Simulation summary

hexagonal close-packed Zr, point defect Ti_Zr, 1 out of 36 by DFT-PBEsol → density of states within about 0.4 eV of the Fermi level 1.181 states/eV per atom
MoHfC (#157) by DFT-PBEsol → density of states within about 0.4 eV of the Fermi level 0.521 states/eV per atom
CdPbS2(100) surface (#31), 7.7 Å thin film by DFT (LDA) → calculated band gap 1.5 eV
MgO, (110) film, about 10 Å thick by DFT-r2SCAN → electron affinity 2.1 eV
BiSb3Te6 (#8) by DFT-HSE06 → calculated widest gap near the Fermi level 0.240 eV, calculated gap between filled and empty levels 0.240 eV; vs observed: BiSb3Te6 (alloy, R-3m): band gap 0.17 eV (FTIR absorption edge)
Mg3P2 (Pn-3m), (111) surface, 13.8 Å film by DFT-r2SCAN → ionization energy 4.3 eV
γ-In2S3 (#164) by PET-OMAD-S+D3(BJ) (machine-learned potential) → volume 21 Å³/atom; vs observed: In2S3 (R-3c): volume 21.83 Å³/atom (diffraction)
matlockite-type CaHBr, 2D slab, number of layers: 2 by PET-OMAD-S+D3(BJ) (machine-learned potential) → cleavage energy 0.5 J/m2